HSE06 predicts that trigonal IrNiKCl$_{6}$ (P312, #149) has a calculated largest gap near E$_{F}$ of 3.634 eV, a calculated energy gap between occupied and unoccupied states of 3.634 eV and a maximum local spin moment of 1.643 μB.
HSE06 gives a neutral interstitial O atom in monoclinic InNaK$_{2}$Br$_{4}$ (P2/m, #10) (32-site supercell) a calculated largest gap near E$_{F}$ of 2.948 eV and a calculated energy gap between occupied and unoccupied states of 2.948 eV.
HSE06 gives a neutral Ge-on-Si antisite (site 2 of 5) in GeSi11 (P31m) (36-atom cell) a calculated largest gap near E$_{F}$ of 0.950 eV and a calculated energy gap between occupied and unoccupied states of 0.950 eV.
DD-r2SCANH gives Ca3ZnMnO6 (R-3c) (remark: not the ground state) a calculated largest gap near E$_{F}$ of 4.744 eV, a calculated energy gap between occupied and unoccupied states of 4.744 eV and a maximum local spin moment of 2.759 μB. Experimentally, it has an ordered moment of 2.43 μB (for Mn, neutron powder diffraction).
HSE06 gives a sheet of H2P2ZrO6 a calculated largest gap near E$_{F}$ of 6.158 eV and a calculated energy gap between occupied and unoccupied states of 6.158 eV.
r²SCAN gives Sb substituting for Se (site 1 of 2) in YSc2In3Se6 (C2/m) (1 in 18) a calculated largest gap near E$_{F}$ of 0.357 eV and a calculated energy gap between occupied and unoccupied states of 0.000 eV.
HSE06 gives Al$_{2}$ZnO$_{4}$ spinel a calculated largest gap near E$_{F}$ of 5.980 eV and a calculated energy gap between occupied and unoccupied states of 5.980 eV.
HSE06 predicts that a neutral As monovacancy (site 3 of 6) in monoclinic Ga$_{5}$BAs$_{6}$ (Cm, #8) (72-site supercell) has a calculated largest gap near E$_{F}$ of 0.574 eV and a calculated energy gap between occupied and unoccupied states of 0.000 eV.